SrI2 (R-3m)
functional: PET-OMAD-S+D3(BJ) (machine-learned potential)
volume: 41 A^3/atom
measured: SrI2 (Pbca): volume 41.45 Å³/atom (diffraction)

SrScS2Cl (C2/m)
functional: PET-MAD-S 1.6 (machine-learned potential)
volume: 26 A^3/atom

Ta2WMo (Fm-3m)
functional: OFR2
volume: 17 A^3/atom

InAl5As3Bi3 (P3m1)
functional: LAK
volume: 30 A^3/atom